Computed values

With LDA, we obtain for Sc4InAl (P-6m2) a volume of 20.8 Å³ per atom.
Calculations on Cd2MgSe2Te (Immm) with LDA yield a volume of 22.7 Å³ per atom.
Calculations on Al<sub>3</sub>BP<sub>3</sub>As (Pmm2) with PBEsol yield a volume of 18.5 Å³ per atom.
Calculations on InGaS<sub>3</sub> (P2<sub>1</sub>/m) with HSE06+D3(BJ) yield a volume of 22.2 Å³ per atom.
With HSE06, we obtain for ramsdellite titanium dioxide (Pnma) a volume of 11.4 Å³ per atom. Experiment gives it a volume of 11.43 Å³/atom (diffraction).
Calculations on Ga<sub>2</sub>AlAs<sub>3</sub> (P3m1) with GFN1-xTB (tight binding) yield a volume of 23.2 Å³ per atom.
Calculations on WInO<sub>4</sub> (Cmmm) (+2% biaxial strain in the (001) plane) with TPSS yield a volume of 12.7 Å³ per atom.
Calculations on Cd2Zn2SeS3 (C2) with PET-MAD-S 1.6 (machine-learned potential) yield a volume of 23.0 Å³ per atom.
With PBEsol+U+D3(BJ)-ATM, we obtain for cubic zinc sulfide (+2% uniaxial strain along [001]) a volume of 19.1 Å³ per atom. Experiment gives unstrained ZnS (F-43m) a volume of 19.84 Å³/atom (diffraction).
With r2SCAN, we obtain for YAlF<sub>6</sub> (Fm-3m) a volume of 15.7 Å³ per atom.
Calculations on Y<sub>3</sub>TiN<sub>4</sub> (Cmmm) with r2SCAN-L yield a volume of 13.1 Å³ per atom.
Calculations on Cd<sub>3</sub>PBrI<sub>2</sub> (Pm) (-1.5% uniaxial strain along [010]) with PBEsol yield a volume of 34.1 Å³ per atom.
With r2SCAN+D4, we obtain for BaAlGaB<sub>2</sub>O<sub>7</sub> (R3) a volume of 15.1 Å³ per atom.
Calculations on YSc2GaN4 (Pmmm) with PET-OMAD-S (machine-learned potential) yield a volume of 11.6 Å³ per atom.
With WC, we obtain for ZrIrP (F-43m) a volume of 17.9 Å³ per atom.
With PBEsol, we obtain for VAu (Pmma) a volume of 14.8 Å³ per atom.
Calculations on Ta<sub>2</sub>TiNb<sub>3</sub> (R-3m) with PET-OMat-S (machine-learned potential) yield a volume of 18.4 Å³ per atom.
Calculations on A15 Cr<sub>3</sub>Ir with r2SCAN-L yield a volume of 12.3 Å³ per atom. Experiment gives it a volume of 12.71 Å³/atom (diffraction).
With MS1, we obtain for Sb2OSeS (P1) (remark: doubtful: the cells may differ in a second way, such as a distortion that only some of them made, so their differences needn't come from the stated change) a volume of 25.2 Å³ per atom.
With HISS, we obtain for NiAs-type PtSn (P6<sub>3</sub>/mmc) a volume of 19.9 Å³ per atom. When PtSn (P63/mmc) is measured, the volume is 19.81 Å³/atom (diffraction).
Calculations on Ti<sub>3</sub>Ni<sub>2</sub>Ga (P4/mmm) with PBEsol yield a volume of 13.8 Å³ per atom.
Calculations on Hf<sub>2</sub>Ti<sub>2</sub>CN<sub>3</sub> (P-3m1) with r2SCAN yield a volume of 10.8 Å³ per atom.
Calculations on Re<sub>2</sub>GaC (R3m) with HISS yield a volume of 12.1 Å³ per atom.
With LDA, we obtain for rhombohedral barium titanate (at 8 GPa) a volume of 11.8 Å³ per atom. When BaTiO3 (R3m) at ambient pressure is measured, the volume is 12.83 Å³/atom (diffraction).
Calculations on Li<sub>2</sub>ZrCl<sub>6</sub> (lithium zirconium chloride) (R-3) with LDA yield a volume of 20.6 Å³ per atom.
Calculations on Ti<sub>5</sub>Pd (Cmmm) (+1% uniaxial strain along [100]) with BEEF-vdW yield a volume of 16.6 Å³ per atom.
Calculations on Ta<sub>2</sub>VGe<sub>6</sub> (C222) with r2SCAN yield a volume of 15.5 Å³ per atom.
Calculations on IrRu<sub>3</sub> (Cmmm) with HSE06 yield a volume of 13.4 Å³ per atom.
With r2SCAN, we obtain for ordered Al<sub>0.25</sub>In<sub>0.75</sub>Te (Pm-3m) a volume of 29.0 Å³ per atom.
Calculations on BeZn<sub>4</sub>S<sub>4</sub>Te (R3m) (-1.2% uniaxial strain along [11-20]) with HISS yield a volume of 20.1 Å³ per atom.
With PBEsol, we obtain for FeNi4 (Immm) (-1.5% biaxial strain in the (100) plane) a volume of 10.3 Å³ per atom.
With PET-OMAD-S (machine-learned potential), we obtain for Cu3Ga (Pm-3m) a volume of 12.0 Å³ per atom.